DFT results

Na3SbSe3 in P213 by DFT (LDA) => volume 24.2 Å³ per atom
AlGaBP3 in P3m1 by PET-MAD-S 1.6 (machine-learned potential) (remark: without LO-TO splitting) => highest optical phonon frequency at Γ 707 1/cm
Nb3CN2 in Amm2 by PET-OMat-S (machine-learned potential) => enthalpy of formation -0.78 eV/atom
VLiF3 in R-3 by DFT-PBE => volume 11.2 Å³ per atom
ordered Sn0.5Si0.5O2 in Cmmm, uniaxially strained by -1% along [100] by DFT (LDA) => theoretical band gap Eg 2.49 eV
Zr3N4 in I-43d by DFT (LDA) (remark: doubtful: it includes the strain energy of another functional's geometry) => enthalpy of formation -1.65 eV/atom
NiAs-type PdTe by DFT-PBEsol => density of states within about 0.2 eV of the Fermi energy 0.488 states/eV per atom, average electron speed at the Fermi level 6.031 10⁵ m/s, directionally averaged bare plasma frequency 5.934 eV, in-plane Drude plasma frequency 5.438 eV, intraband plasma energy for polarisation parallel to the c axis 6.820 eV, orientationally averaged ρλ figure of merit 9.393 10⁻¹⁶ Ω m²
ordered Sn0.5Ge0.5Se in Pmn21 by DFT-HSE06 => theoretical band gap Eg 0.84 eV
HfO2 in P42/nmc by revPBE => volume 11.5 Å³ per atom [experiment: HfO2 (P21/c): volume 11.53 Å³/atom (diffraction)]
Ni9Al3C in P4/mmm, +1.2% biaxial strain in the (001) plane by PET-OMat-S (machine-learned potential) => volume 11.1 Å³ per atom
ordered IrNiSi0.5Ge1.5 in Pm, 4 GPa by TPSS (remark: doubtful: the k-mesh, or the interpolation on it, may be too coarse) => density of states within about 0.2 eV of the Fermi energy 0.317 states/eV per atom
TaLaBa2O6 in P4/mmm by DFT-PBE => theoretical band gap Eg 0.00 eV
CuPt-ordered In2PAs in R3m, -1% uniaxial strain along [0001] by DFT-r2SCAN (remark: without LO-TO splitting) => highest optical phonon frequency at Γ 309 1/cm
2H-PbI2 in P-3m1, +3% biaxial strain in the (0001) plane by DFT (LDA) (remark: without LO-TO splitting) => highest optical phonon frequency at Γ 108 1/cm [experiment: PbI2 (P-3m1): highest zone-centre phonon 93.97 cm⁻¹ (film, Raman spectroscopy)]
WVC in Pmn21, uniaxially strained by +1.6% along [100] by MACE-MPA-0 (machine-learned potential) => volume 11.8 Å³ per atom
BiHgCs2F6 in Fm-3m, 3 GPa by DFT-PBE => DOS at the Fermi level 0.336 states/eV per atom